DFT results

## CoNiSi (Pnma)
r²SCAN results
remark: the magnetic order is undecided
largest atomic moment: 1.20 μB
magnetisation: 0.00 T
size of the spin polarisation at Fermi level: 0.00 %
lead of parallel spins over the best other order: -2 meV per magnetic atom

## inverse trirutile V2WO6
r²SCAN results
largest atomic moment: 1.42 μB
magnetisation: 0.00 T
lead of parallel spins over the best other order: -25 meV per magnetic atom
expt.: ordered moment 0.9 μB (for V, neutron powder diffraction)

## Gd2Ni2Cl (P63/mmc)
r2SCAN+rVV10 results
largest atomic moment: 7.15 μB
magnetisation: 0.00 T
size of the spin polarisation at Fermi level: 0.00 %
lead of parallel spins over the best other order: -7 meV per magnetic atom

## ZnMnSi2O6 (C2/c)
r2SCAN+U results
largest atomic moment: 4.23 μB
magnetisation: 0.00 T
lead of parallel spins over the best other order: -1 meV per magnetic atom

## Nb6Co16Ge7 (Fm-3m)
r²SCAN results
largest atomic moment: 1.38 μB
magnetisation: 0.00 T
size of the spin polarisation at Fermi level: 0.00 %
lead of parallel spins over the best other order: -39 meV per magnetic atom

## ErMnSi (Pnma)
r²SCAN results
remark: 4f moments left out
largest atomic moment: 3.56 μB
magnetisation: 0.00 T
size of the spin polarisation at Fermi level: 0.00 %
lead of parallel spins over the best other order: -129 meV per magnetic atom

## Gd(CN2)F (Cmcm)
r²SCAN results
largest atomic moment: 6.88 μB
magnetisation: 0.00 T
lead of parallel spins over the best other order: -1 meV per magnetic atom

## wurtzite manganese selenide
r²SCAN results
largest atomic moment: 4.26 μB
magnetisation: 0.00 T
lead of parallel spins over the best other order: -122 meV per magnetic atom

## Ni5Ge (Cmme)
r²SCAN results
largest atomic moment: 0.62 μB
magnetisation: 0.00 T
size of the spin polarisation at Fermi level: 0.00 %
lead of parallel spins over the best other order: -4 meV per magnetic atom

## PuPtP (P63/mmc)
r²SCAN results
largest atomic moment: 4.92 μB
magnetisation: 0.00 T
size of the spin polarisation at Fermi level: 0.00 %
lead of parallel spins over the best other order: -13 meV per magnetic atom

## spinel cobalt chromite
r2SCANh results
largest atomic moment: 2.47 μB
magnetisation: 0.49 T
lead of parallel spins over the best other order: -58 meV per magnetic atom
expt.: saturation moment per atom 0.0257 μB (spinel)

## CeCu2Zn3 (P6/mmm)
r²SCAN results
largest atomic moment: 0.89 μB
magnetisation: 0.00 T
size of the spin polarisation at Fermi level: 0.00 %
lead of parallel spins over the best other order: -5 meV per magnetic atom

## Ho3Co2Al5 (P4/mbm)
r²SCAN results
remark: 4f moments left out
largest atomic moment: 0.57 μB
magnetisation: 0.00 T
size of the spin polarisation at Fermi level: 0.00 %
lead of parallel spins over the best other order: -5 meV per magnetic atom

## Y6SbO12 (R-3)
r²SCAN results
largest atomic moment: 0.16 μB
magnetisation: 0.05 T
size of the spin polarisation at Fermi level: 100 %
lead of parallel spins over the best other order: 14 meV per magnetic atom

## Ni(BF4)F (C2/c)
r²SCAN results
largest atomic moment: 1.71 μB
magnetisation: 0.00 T
lead of parallel spins over the best other order: -15 meV per magnetic atom

## Sc4CoPd3 (P4/mmm)
r²SCAN results
largest atomic moment: 1.47 μB
magnetisation: 0.00 T
size of the spin polarisation at Fermi level: 0.00 %
lead of parallel spins over the best other order: -30 meV per magnetic atom

## RuSb2O6 (P42/mnm)
r²SCAN results
remark: the magnetic order is undecided
largest atomic moment: 0.14 μB
magnetisation: 0.02 T
size of the spin polarisation at Fermi level: 86 %

## Fe3Ir (Fm-3m)
r²SCAN results
largest atomic moment: 3.08 μB
magnetisation: 2.19 T
size of the spin polarisation at Fermi level: 19 %
lead of parallel spins over the best other order: 178 meV per magnetic atom

## BiMnInO5 (Pbam)
r2SCAN+U results
largest atomic moment: 2.62 μB
magnetisation: 0.00 T
lead of parallel spins over the best other order: -3 meV per magnetic atom

## ZnNiO2 (R-3m)
r2SCAN+U results
largest atomic moment: 1.69 μB
magnetisation: 0.00 T
lead of parallel spins over the best other order: -6 meV per magnetic atom

## RaCuCdF7 (P21/c)
r2SCAN+U results
remark: the magnetic order is undecided
largest atomic moment: 1.22 μB
magnetisation: 0.16 T
lead of parallel spins over the best other order: 0.0 meV per magnetic atom

## La6OsO12 (R-3)
r²SCAN results
remark: the magnetic order is undecided
largest atomic moment: 0.90 μB
magnetisation: 0.08 T
lead of parallel spins over the best other order: 0.0 meV per magnetic atom

## NaGdTi2O6 (Pmc21)
r2SCAN+U results
largest atomic moment: 6.87 μB
magnetisation: 0.00 T
lead of parallel spins over the best other order: -1 meV per magnetic atom

## NiMnV4O12 (C2)
r2SCAN+U results
largest atomic moment: 4.08 μB
magnetisation: 0.33 T
lead of parallel spins over the best other order: 1 meV per magnetic atom

## NaGdBi (I4/mmm)
r2SCAN+rVV10 results
remark: the magnetic order is undecided
largest atomic moment: 7.50 μB
magnetisation: 0.94 T
size of the spin polarisation at Fermi level: 63 %
lead of parallel spins over the best other order: -1 meV per magnetic atom

## Y6FeSi2S14 (P3)
r²SCAN results
remark: the magnetic order is undecided
largest atomic moment: 3.41 μB
magnetisation: 0.10 T
lead of parallel spins over the best other order: -1 meV per magnetic atom

## γ-nickel
r²SCAN results
largest atomic moment: 0.81 μB
magnetisation: 0.82 T
size of the spin polarisation at Fermi level: 76 %
lead of parallel spins over the best other order: 92 meV per magnetic atom
expt.: ordered moment 0.6 μB (for Ni, reduced to saturation at 0 K), saturation magnetisation 0.61 T (cubic, 298 K)

## ThMnCo4 (Cmmm)
r²SCAN results
largest atomic moment: 3.56 μB
magnetisation: 1.19 T
size of the spin polarisation at Fermi level: 58 %
lead of parallel spins over the best other order: 77 meV per magnetic atom

## RbCrF6 (R-3)
r2SCAN+U results
remark: the magnetic order is undecided
largest atomic moment: 0.87 μB
magnetisation: 0.10 T
lead of parallel spins over the best other order: 0.0 meV per magnetic atom

## Li3Ni4SbO8 (C2/m)
r2SCAN+U results
largest atomic moment: 1.68 μB
magnetisation: 0.31 T
lead of parallel spins over the best other order: -49 meV per magnetic atom

## Fe2Al2Sb2O9 (Pbam)
r2SCAN+U results
largest atomic moment: 3.97 μB
magnetisation: 0.00 T
lead of parallel spins over the best other order: -13 meV per magnetic atom

## Co5Ni4 (I4/mmm)
r²SCAN results
largest atomic moment: 1.98 μB
magnetisation: 1.45 T
size of the spin polarisation at Fermi level: 70 %
lead of parallel spins over the best other order: 107 meV per magnetic atom